Computed values

formula; space group; case; theory; V/N [Å3/atom]; experiment
Mn₃FeGe₄ (manganese iron germanide); R3, No. 146; at 4 GPa; GGA-PBE; 13.0; -
rock-salt KCl; Fm-3m, No. 225; -; LDA; 28.3; volume 31.15 Å³/atom (diffraction)